Simulation summary

Within PBEsol, neutral interstitial P in PdMoP₂ (P6₃/mmc, No. 194) (32-atom host supercell) is found to have a N(E) within ~0.4 eV of EF of 0.356 states/eV per atom.
A neutral Ge vacancy (site 1 of 3) in Ca2NbPt3Ge4 (P-4m2) (30-atom cell) was studied in optB88-vdW, where its N(E) within ~0.4 eV of EF equals 0.489 states/eV per atom.
Within PBEsol, Ni2AuAg3Pd6In3 (Cm) (remark: doubtful) is found to have a N(E) within ~0.4 eV of EF of 0.898 states/eV per atom, a spin polarization near EF of -36.00 %, a highest spin moment of any atom of 0.670 μ_B and an E_mix (ref. AuAgPd₂In and NiAgPd₂In, both R3m) of 8.129 meV/atom.
A neutral Ba-site vacancy in ordered BaAg₂Sb₀.₅As₁.₅ (P4̄m2, No. 115) (30-atom host supercell) was studied in HSE06 (remark: doubtful: the average over energy may be far from the value at the Fermi level itself, and can even change the other way), where its N(E) within ~0.4 eV of EF equals 0.334 states/eV per atom.
Within BEEF-vdW, ordered Hf₀.₃₇₅Zr₀.₅Ti₀.₁₂₅N (Cm, No. 8) is found to have a N(E) within ~0.4 eV of EF of 0.346 states/eV per atom.
Within HSEsol, Bi substituting for Ca in Ca2CuO3 (Immm) (1 in 10) is found to have a N(E) within ~0.4 eV of EF of 0.131 states/eV per atom.
I on the Te site in Zr₃Te₂ (I4/mmm, No. 139) (on 1 of 10 sublattice sites) was studied in r2SCAN, where its N(E) within ~0.4 eV of EF equals 0.572 states/eV per atom.
Mg₂YSi₂ (P4/mmm, No. 123) was studied in HSE06, where its N(E) within ~0.4 eV of EF equals 0.261 states/eV per atom.
copper(II) oxide (CuO) (P4₂/mmc, No. 131) was studied in r2SCAN+rVV10, where its N(E) within ~0.4 eV of EF equals 0.565 states/eV per atom.
Hf on the La site (site 1 of 2) in lanthanum aluminum germanide (LaAlGe) (P6₃/mmc, No. 194) (on 1 of 12 sublattice sites) was studied in vdW-DF3-opt2, where its N(E) within ~0.4 eV of EF equals 0.420 states/eV per atom.
RhPt₂ (I4₁/amd, No. 141) was studied in r2SCAN, where its N(E) within ~0.4 eV of EF equals 1.558 states/eV per atom.
Within HSE12s, Ti2MnIr2CuGa2 (P-4m2) is found to have a N(E) within ~0.4 eV of EF of 0.252 states/eV per atom.
Ti substituting for Np in Th3P4-type Np3As4 (I-43d) (8.33% Ti) was studied in PBEsol, where its N(E) within ~0.4 eV of EF equals 2.291 states/eV per atom, its spin polarization near EF equals 85.30 %, its total spin magnetic moment of the cell equals 33.51 μ_B and its highest spin moment of any atom equals 2.985 μ_B.
Within HSE06, a neutral As-site vacancy in Pd₈As₂P (P1̄, No. 2) (33-atom host supercell) is found to have a N(E) within ~0.4 eV of EF of 0.303 states/eV per atom.
Within BEEF-vdW, Zr₂Rh₃Ni₃ (Pmmm, No. 47) is found to have a N(E) within ~0.4 eV of EF of 0.873 states/eV per atom, a spin polarization near EF of -13.97 % and a highest spin moment of any atom of 0.304 μ_B.
Within r2SCAN, In substituting for Mg in Ca4MgAg5 (P4/mmm) (1 in 4) is found to have a N(E) within ~0.4 eV of EF of 0.529 states/eV per atom.
A neutral vanadium-site vacancy in V₂Ru₃ (I4/mmm, No. 139) (25-atom host supercell) was studied in PBEsol, where its N(E) within ~0.4 eV of EF equals 0.881 states/eV per atom.
Si on the C site (next to 3 Ta and 3 Zr) in Zr₂TaC₂N (P3m1, No. 156) (on 1 of 8 sublattice sites) was studied in SCAN+rVV10, where its N(E) within ~0.4 eV of EF equals 0.233 states/eV per atom.
Bi on the Al site (site 4 of 7) in MoAl₄ (Cm, No. 8) (on 1 of 24 sublattice sites) was studied in r2SCAN+D3(BJ), where its N(E) within ~0.4 eV of EF equals 0.184 states/eV per atom.
Within r2SCAN-L, Zn on the Ni site in Heusler LiNi₂Ge (on 1 of 16 sublattice sites) is found to have a N(E) within ~0.4 eV of EF of 0.560 states/eV per atom.
Pt on the Pd site in PdNi₄AlP (P4/mmm, No. 123) (on 1 of 4 sublattice sites) was studied in LDA, where its N(E) within ~0.4 eV of EF equals 0.306 states/eV per atom.
Within BEEF-vdW, Pt on the Au site (5-fold site) in La₂IrAu₃Ga₄ (C222, No. 21) (on 1 of 9 sublattice sites) is found to have a N(E) within ~0.4 eV of EF of 0.586 states/eV per atom.
Within HSE06, CaLa₂Si₂ (P4/mbm, No. 127) is found to have a N(E) within ~0.4 eV of EF of 0.328 states/eV per atom.
W on the Mo site in D019 MoCo₃ (on 1 of 6 sublattice sites) was studied in r2SCAN+rVV10, where its N(E) within ~0.4 eV of EF equals 0.689 states/eV per atom, its spin polarization near EF equals 0.75 %, its total spin magnetic moment of the cell equals 11.52 μ_B and its highest spin moment of any atom equals 0.827 μ_B.
A neutral Ni antisite on the Sn site in Y₆NiSn₂ (P6̄2m, No. 189) (27-atom host supercell) was studied in r2SCAN, where its N(E) within ~0.4 eV of EF equals 0.730 states/eV per atom, its spin polarization near EF equals 34.40 % and its highest spin moment of any atom equals 0.424 μ_B.
Within PBEsol, N substituting for O (next to 2 Cu and 2 Mg) in MgCu2O4 (Imma) (6.25% N) is found to have a N(E) within ~0.4 eV of EF of 0.711 states/eV per atom, a spin polarization near EF of -5.92 % and a highest spin moment of any atom of 0.737 μ_B.
Nb₂PtGa₃ (P6₃/mmc, No. 194) was studied in HSE06, where its N(E) within ~0.4 eV of EF equals 0.291 states/eV per atom.
Within PBEsol, Cr on the Nb site in Ta₂NbWC₃ (R3m, No. 160) (on 1 of 4 sublattice sites) is found to have a N(E) within ~0.4 eV of EF of 0.419 states/eV per atom, a spin polarization near EF of 3.87 %, a total spin magnetic moment of the cell of 0.785 μ_B and a highest spin moment of any atom of 0.958 μ_B.
In the lab, WV2O6 (P42/mnm) shows an ordered moment of 0.9 μB (for V, neutron powder diffraction). trirutile WV₂O₆ was studied in PBEsol, where its N(E) within ~0.4 eV of EF equals 0.564 states/eV per atom, its spin polarization near EF equals 46.07 % and its highest spin moment of any atom equals 1.285 μ_B.
TiCu₂Al (Fm3̄m, No. 225) was studied in MN12-L, where its N(E) within ~0.4 eV of EF equals 0.392 states/eV per atom.
Sn on the Sb site in Sc₂Ti₂BiSb (I4mm, No. 107) (on 1 of 5 sublattice sites) was studied in SG4, where its N(E) within ~0.4 eV of EF equals 1.127 states/eV per atom.
Au8InSn2 (C2/m) was studied in optPBE-vdW, where its N(E) within ~0.4 eV of EF equals 0.338 states/eV per atom.